Simulation summary

BaSr5SSe3Te2 (Cm)
functional: HSE06
theoretical band gap: 2.62 eV

CaPdAg (Imma, No. 74), on the lattice of CaPdCu
functional: PBEsol
density of states within about 0.2 eV of the Fermi level: 0.289 states/eV per atom
Drude plasma energy (mean over directions): 4.484 eV
resistivity times mean free path, ρλ (mean over directions): 17.80 10⁻¹⁶ Ω m²

L12 Fe3Ga (Pm-3m, No. 221)
functional: vdW-DF2
volume: 13.0 Å³ per atom
measured: volume = 12.67 Å³/atom (diffraction)

HfTi5C3N3 (P4mm, No. 99)
functional: r2SCAN+SOC
volume: 10.2 Å³ per atom